First-principles data

formula  symmetry  case  method  remark  result  experiment
Ti₂NbSn  P4/mmm, tetragonal  -  PET-OMat-S (machine-learned potential)  -  formation energy from the elements -0.29 eV/atom  -
ZrCu2Sn  P63/mmc  -  MS0  doubtful: it includes the strain energy of another functional's geometry  formation energy from the elements -0.40 eV/atom  -
Ru2AgCu3  Amm2  at 3 GPa  DFT (r2SCAN)  -  mean atomic volume 13.2 Å3/atom  -
ordered Sn₀.₂₅Si₀.₇₅  P4̄m2, tetragonal  uniaxial strain ∥ [100]: -1.5%  DFT-PBEsol  -  calculated bandgap energy 0.00 eV  -
YGaTe₃  Cmc2₁, orthorhombic  -  HSE06+D3(BJ)  -  mean atomic volume 32.0 Å3/atom  -
Sr₂AuSb  Fm3̄m, cubic  -  AM05  -  calculated lowest direct band-gap energy E_dir 0.667 eV  -
BaMgTl₂Cl₆  R3̄, rhombohedral  using the SrMgTl₂Cl₆ cell parameters  GAM  without LO-TO splitting  maximum zone-center phonon frequency (no LO-TO splitting) 264 1/cm  -
K₂HSI  P2₁/m, monoclinic  -  DFT-PBEsol  -  static k value 6.6  -
Ru₄CoAl₅  P4/mmm, tetragonal  -  DFT (r2SCAN)  -  formation energy from the elements -0.68 eV/atom  -
ordered BeSe₀.₂₅Te₀.₇₅  P4̄m2, tetragonal  -  DFT (LDA)  -  formation energy from the elements -0.46 eV/atom  -
Pd₉Ag₂Au  P3̄m1, trigonal  -  DFT (r2SCAN)  -  formation energy from the elements -0.05 eV/atom  -
Cu₄ZrS₄  I4̄2m, tetragonal  under biaxial strain of -1.6% in the (110) plane  HISS  -  calculated lowest direct band-gap energy E_dir 3.249 eV  -
AlNiP  P6̄m2, hexagonal  -  hybrid DFT (HSE06)  -  near-Fermi-level density of states (DOS, window half-width ≈ 0.2 eV) 0.278 states/eV per atom; ⟨v_F⟩ 10.23 10⁵ m/s  -
Mn4Pd3Pt  P4/mmm  -  HISS  not the ground state; doubtful  electron spin polarization in an energy window around E_F -4.45 %  -
Au  -  uniaxial strain ∥ [111]: +0.75%  optB86b-vdW  doubtful: the k-mesh, or the interpolation on it, may be too coarse  strain energy E_s -0.086 meV atom⁻¹; uniaxial stress (tension positive) 0.032 GPa  -
BiSbS₃  P2₁/m, monoclinic  -  PET-OMAD-S (machine-learned potential)  -  lowest q = 0 optical phonon frequency ν_opt (minus sign if imaginary) 20.51 1/cm  -
Li₄SrSb₂  R3̄m, rhombohedral  -  BEEF-vdW  -  calculated lowest direct band-gap energy E_dir 1.521 eV  -
HfPtPdZn  I4̄m2, tetragonal  -  AM05  -  near-Fermi-level density of states (DOS, window half-width ≈ 0.2 eV) 0.324 states/eV per atom; ⟨v_F⟩ 2.521 10⁵ m/s  -
Au2In5Sn3  P1  -  hybrid DFT (HSE06)  -  formation energy from the elements -0.10 eV/atom  -
LiNbO3-type MgTiO₃  R3c, rhombohedral  under biaxial strain of +2% in the (101̄0) plane  optPBE-vdW  -  mean atomic volume 10.8 Å3/atom  unstrained MgTiO3 (R-3): volume 10.25 Å³/atom (diffraction)
Zn₃SSeTe  Cm, monoclinic  under +2.25% shear between [001] and [010]  DFT (r2SCAN)  without LO-TO splitting  maximum zone-center phonon frequency (no LO-TO splitting) 300 1/cm  -
Ti₃MoGe₂  P4/mmm, tetragonal  -  DFT-PBEsol  without LO-TO splitting  maximum zone-center phonon frequency (no LO-TO splitting) 263 1/cm  -
Te₂SeSO₈  Cm, monoclinic  under biaxial strain of +2% in the (010) plane  DD-r2SCANH  -  calculated bandgap energy 5.19 eV  -
TaSiAs  P4/nmm, tetragonal  -  DFT-PBEsol  without LO-TO splitting  maximum zone-center phonon frequency (no LO-TO splitting) 429 1/cm  TaSiAs (P4/nmm): highest zone-centre phonon 420 cm⁻¹ (nanostructure, Raman)
CdGeBr₆  R3̄, rhombohedral  -  BEEF-vdW  -  mean atomic volume 30.6 Å3/atom  -
Sn₂Nb₂O₇  C2/m, monoclinic  -  optPBE-vdW  -  mean atomic volume 14.9 Å3/atom  -
TiTa2Cr  P4/mmm  -  hybrid DFT (HSE06)  -  near-Fermi-level density of states (DOS, window half-width ≈ 0.2 eV) 0.990 states/eV per atom; ⟨v_F⟩ 3.966 10⁵ m/s  -
Ti₅MoSb₂  P4̄m2, tetragonal  -  PET-OMat-S (machine-learned potential)  -  lowest q = 0 optical phonon frequency ν_opt (minus sign if imaginary) 97.62 1/cm  -
Ti2AlN  P63/mmc  -  DFT (LDA)  -  lowest q = 0 optical phonon frequency ν_opt (minus sign if imaginary) 109.7 1/cm  -
SrPdO₃  Cmcm, orthorhombic  -  DFT (r2SCAN)  -  formation energy from the elements -1.61 eV/atom  -
LiHgBr3  C2/m  +0.5% biaxial strain in the (001) plane  CHGNet 0.3.0+D3(BJ) (machine-learned potential)  -  mean atomic volume 28.6 Å3/atom  -
ScNbO4  Cmc21  +1.6% biaxial strain in the (001) plane  hybrid DFT (HSE06)  doubtful: two programs disagree under PBEsol  shortest O nearest-neighbour distance 1.781 Å  -